Computed values

ZrGeO4 (space group C2/m), (100) surface, 16.9 Å film | DFT (PBEsol) | computed smallest direct gap 3.645 eV
chalcopyrite CuInSe2, (110) surface, 8.2 Å thick layer | DFT (PBEsol) | computed smallest direct gap 0.652 eV [expt.: bulk CuInSe2 (chalcopyrite, I-42d): band gap = 1.01 eV (300 K)]
KCl, (110) film, about 9 Å thick, with Rb for the outermost K | HSE06@PBE | computed smallest direct gap 5.606 eV
Bi2 Ge1 Te4 (space group R-3m, rhombohedral) | DFT-LDA | computed smallest direct gap 0.461 eV [expt.: band gap = 0.19 eV (trigonal)]
CdCl2 (space group P-4m2), sheet, 3 layers | PBE+D3(BJ) (remark: doubtful: the cell may not be fully relaxed) | computed smallest direct gap 3.205 eV [expt.: bulk CdCl2 (R-3m): band gap = 6.4 eV (single crystal, near-normal-incidence reflectance)]
SnGe3I8 (space group R-3m) | DFT-LDA | computed smallest direct gap 1.581 eV
Bi1 S3 Sb1 (space group Cm, monoclinic), nanosheet, 1L nanosheet | HSE06 hybrid DFT | computed smallest direct gap 2.167 eV
Ga1 In1 N2, (11-20) thin film, ~8 Å thick, indexed on the ordered crystal's axes, outermost In replaced by Bi | HSE06@PBE | computed smallest direct gap 2.438 eV
GeSiO4 (space group C2221) | DFT (PBEsol) | computed smallest direct gap 4.333 eV
zinc-blende InP (space group F-43m), (110) surface, 10.3 Å film | PBE+D3 | computed smallest direct gap 1.317 eV [expt.: bulk InP (F-43m): band gap = 1.42 eV (Varshni fit to 0 K)]
Be2 I1 P1 (space group R3m, rhombohedral), nanosheet, 1L nanosheet | HSE06 hybrid DFT | computed smallest direct gap 3.288 eV
Ge1 Se1 Sn1 Te1 (space group Pm, monoclinic), nanosheet, 1L nanosheet | HSE06@PBE | computed smallest direct gap 0.934 eV
corundum-type In2O3 (space group R-3c, rhombohedral), (0001) surface, 9.8 Å thick layer | HSE06@PBE | computed smallest direct gap 2.650 eV [expt.: bulk In2O3 (Ia-3): band gap = 2.7 eV]
AgLiCl2 (space group R-3m), (10-10) surface, 6.5 Å film | HSE06@PBE | computed smallest direct gap 2.729 eV
6H-CdI2 (space group P-3m1) | HSE06+D3(BJ) | computed smallest direct gap 3.281 eV [expt.: CdI2 (P63mc): smallest direct gap = 3.8 eV (at an unstated temperature, by optical reflectivity, on a single crystal)]
Sb2Ge3O9 (space group P63/m), sheet, 2 layers | r2SCAN+rVV10 | computed smallest direct gap 4.213 eV
BiSbSeTe2 (space group R3m) | r2SCAN meta-GGA | computed smallest direct gap 0.199 eV
B1 N1 (space group Fmm2, orthorhombic), nanosheet, 5-layer | GLLB-SC | computed smallest direct gap 6.785 eV [expt.: B1 N1 (hexagonal (h-B1 N1), P63/mmc): smallest direct gap = 6.4 eV (film, 300 K, photocurrent spectroscopy)]
Hf1 S3 (space group P21/m, monoclinic), nanosheet, 2-layer | PBE+D3(BJ) | computed smallest direct gap 1.126 eV [expt.: Hf1 S3 (monoclinic ZrSe3-type, P21/m): smallest direct gap = 2.3 eV (nanostructure, UV-vis-NIR absorption)]
alpha-PbF2 (space group Pnma), (010) surface, 3.9 Å film | DFT-LDA | computed smallest direct gap 4.614 eV [expt.: bulk PbF2 (Fm-3m): band gap = 5.84 eV (298 K, reflectance)]
As1 B1 (space group P63/mmc, hexagonal), nanosheet, 3-layer | HSE06 hybrid DFT | computed smallest direct gap 0.395 eV [expt.: bulk As1 B1 (zinc blende, F-43m): smallest direct gap = 4.12 eV (300 K, spectroscopic ellipsometry)]
Mg1 Sb1 Se3 (space group R-3, rhombohedral), nanosheet, 1L nanosheet | HSE06 hybrid DFT | computed smallest direct gap 1.978 eV
CsGaS2-mC16 (space group C2/c) | HSE06@PBE | computed smallest direct gap 4.040 eV
Mg1 O2 Zn1 (space group R3m, rhombohedral), (11-20) surface, 6.5 Å thick layer | HSE06@PBE | computed smallest direct gap 3.883 eV [expt.: Mg1 O2 Zn1 (alloy, P63mc): band gap = 4.5 eV (film)]